At the r2SCAN level, La2AlGa (space group Pm, No. 6) shows a volume of 28.9 Å³/atom.

At the LDA level, W2IrPt (space group Pmmm, No. 47) shows a formation energy of -0.28 eV/atom.

According to r2SCAN, VMoP2 (space group Pmm2, No. 25) (1 + 1 superlattice) has a formation energy of -0.80 eV/atom.

At the HSE06 level, Cd6S5Se (space group C222, No. 21) shows a calculated band gap of 2.00 eV.

At the PBEsol level, Pb2ZnSSe2 (space group Imm2, No. 44) (remark: doubtful) shows a mean electronic relative permittivity of 12.96 and a long-wavelength refractive index (mean over directions) of 3.600.

At the HSE06 level, Pd3Ag2AuO6 (space group P2/m) shows a formation energy of -0.24 eV/atom.

According to PBEsol, YRhCuSi2 (space group I-4m2, No. 119) has a lowest optical phonon at the zone centre (negative if imaginary) of 142.9 cm⁻¹, a resistivity from phonons at 300 K (in the basal plane) of 30.60 μΩ cm, a resistivity from phonons at 300 K (along c) of 15.55 μΩ cm, an electron-phonon coupling constant λ of 0.438 and an electrons' mean free path at 300 K of 5.382 nm.

According to r²SCAN+D4, delafossite copper aluminum oxide (space group R-3m, No. 166) (-0.8% uniaxial strain along [11-20]) (remark: without LO-TO splitting) has a highest zone-center phonon frequency of 782 cm-1. In experiments on unstrained CuAlO2 (delafossite, R-3m), the highest zone-centre phonon is 767 cm⁻¹ (powder, Raman spectroscopy).

According to PBEsol, L12 FePt3 (remark: not the ground state) has a volume of 14.4 Å³/atom. In the lab, FePt3 (Pm-3m) shows a volume of 14.42 Å³/atom (diffraction).

According to BEEF-vdW, Ca2Mg2AgAu3Zn2 (space group C2, No. 5) has a calculated band gap of 0.00 eV.

At the BEEF-vdW level, Sc4SnC2Sb (space group P-6m2, No. 187) shows a volume of 18.3 Å³/atom.

According to TM, NiSn (space group P6/mmm, No. 191) has a calculated band gap of 0.00 eV.

At the rSCAN level, HfAgGa (space group P-6m2, No. 187) (on the lattice of HfAgSi) shows a density of states within about 0.2 eV of the Fermi level of 0.434 states/eV per atom and a mean Fermi velocity of 5.658 10⁵ m/s.

At the HSE06 level, Cu2GeTe3 (space group Imm2) (-0.75% uniaxial strain along [001]) shows a calculated band gap of 0.00 eV.

At the HISS level, AgCd2GaSe2S2 (space group Fmm2, No. 42) shows a calculated band gap of 2.22 eV.

At the WC level, CaPdAgZn (space group R3m, No. 160) shows a density of states within about 0.2 eV of the Fermi level of 0.389 states/eV per atom and a mean Fermi velocity of 8.192 10⁵ m/s.

At the PBEsol level, AlBNP (space group P3m1) (at 10 GPa) shows a volume of 10.8 Å³/atom.

According to optPBE-vdW, HfFeNiSi2 (space group I-4m2, No. 119) has a formation energy of -0.61 eV/atom.

According to PBEsol, MnCo2Sn (space group Fm-3m, No. 225) (+3% uniaxial strain along [110], other dimensions held) has a net magnetic moment of 1.26 μB/atom. As measured, unstrained MnCo2Sn (Fm-3m) has a saturation moment per atom of 1.27 μB.

At the PBEsol level, SrLa2Ga3 (space group P4/mmm, No. 123) (remark: without LO-TO splitting) shows a highest zone-center phonon frequency of 135 cm-1.

At the PBEsol level, Ta2Nb2GeSi (space group P4mm, No. 99) shows a resistivity times mean free path, ρλ (along c) of 21.29 10⁻¹⁶ Ω m².

According to PBEsol, HfRu2Sb2 (space group I4/mmm, No. 139) has a lowest optical phonon at the zone centre (negative if imaginary) of 27.37 cm⁻¹.

According to PBEsol, Ag4TeS7 (space group P1, No. 1) has a formation energy of -0.01 eV/atom.

At the DD-r²SCANH level, ScInAl2N4 (space group P-4m2, No. 115) (at 10 GPa) shows a calculated smallest direct gap of 3.951 eV.